Computed values

Formula; Space group; Case; expt.; Method; Result
ZrTaC2; P4/mmm, #123; -; -; r²SCAN; V/N 12 Å^3/atom
CaMg2Sb2; P-3m1, #164; -; -; GGA-PBEsol; electron band mass 0.29 m0
K3Sb; P6_3/mmc, #194; -; volume = 42.02 Å³/atom (diffraction); r²SCAN; V/N 43 Å^3/atom
zinc-blende BP; F-43m; +2.4% uniaxial strain along [111]; -; GFN1-xTB (tight binding); "ΔE vs. the undeformed cell 7.462 meV atom⁻¹; uniaxial stress (+ tensile, − compressive) 8.204 GPa"